DFT results

Pt [Fm$\bar{3}$m], -0.8% biaxial strain in the (001) plane; DFT-PBEsol; density ρ: 21.65 g/cc; mean NN distance: 2.749 Å; shortest center-to-vertex distance in the Pt coordination polyhedron: 2.749 Å; maximum distance from Pt to its first-shell neighbors: 2.775 Å; out-of-plane strain ε$_{⊥}$ for the (001) orientation: 1.101 % [expt.: unstrained Pt (cubic, Fm-3m): density 21.5 g/cm³ (298 K)]
Hg$_{6}$SSe$_{5}$ [R3]; DFT-PBEsol; formation energy per atom: -0.20 eV atom⁻¹
SrTiO$_{3}$ [I4/mcm], on the lattice of SrZrO3; DFT-PBE (remark: doubtful); directionally averaged hole effective mass (harmonic mean): 1.352 m_0
rock-salt NaF [Fm$\bar{3}$m]; GW (G₀W₀@PBE); calculated energy gap: 10.91 eV [expt.: band gap 11.0 eV]
SnZnO$_{2}$ [P4mm]; DFT (LDA); calculated energy gap: 1.43 eV
GeBi$_{2}$Te$_{4}$ [R3m]; HSEsol (remark: doubtful: the step to a band edge, which was taken from another method's bands, may not hold here); calculated E$_{g}$ (direct): 0.454 eV [expt.: GeBi2Te4 (alloy, R-3m): band gap 0.18 eV (10 K, photon-energy-dependent ARPES)]
Co2Pd [P-3m1], +0.75% uniaxial strain along [0001]; DFT-PBE; unit-cell edge length a: 2.624 Å; length of lattice vector c: 6.349 Å; density ρ: 9.836 g/cc; mean NN distance: 2.498 Å; shortest center-to-vertex distance in the Pd coordination polyhedron: 2.624 Å; maximum distance from Pd to its first-shell neighbors: 2.689 Å
ZrSe2 [P42/nmc], at 2 GPa; DFT-PBEsol; mean atomic volume: 22.8 Å³/atom
FeCoZnSi [F$\bar{4}$3m], at 9 GPa; DFT-PBE; mean atomic volume: 11.5 Å³/atom
Li$_{2}$InSn [P6$_{3}$/mmc], at 2 GPa; DFT-PBE; calculated energy gap: 0.00 eV
TaNbRu6 [P4/mmm], +1.5% biaxial strain in the (100) plane; DFT-PBE; density of states N(E) averaged over approximately E$_{F}$ ± 0.2 eV: 1.168 states/eV per atom
Pb$_{3}$Zr$_{2}$O$_{7}$ [I4/mmm]; DFT-PBEsol; mean atomic volume: 14.9 Å³/atom
GaBO$_{2}$Se [Ima2]; DFT-PBEsol; conduction-band effective mass: 0.36 m_0
Rb2PtSi2 [P-3m1]; DFT-PBE; shear modulus (VRH average): 8.25 GPa; modulus of elasticity (Hill average): 21.88 GPa; elastic tensor component C$_{11}$: 17.48 GPa; elastic tensor component C$_{12}$: 11.04 GPa; elastic tensor component C$_{13}$: 1.65 GPa; elastic tensor component C$_{33}$: 192.8 GPa
In2BSb3 [Imm2]; PET-OMat-S (machine-learned potential); lowest optical-branch frequency at the BZ center (negative for an imaginary mode): 41.27 cm^-1
Cu2S [Pn-3m]; PET-OMAD-S (machine-learned potential); mean atomic volume: 19.3 Å³/atom [expt.: Cu2S (P43212): volume 15.02 Å³/atom (diffraction)]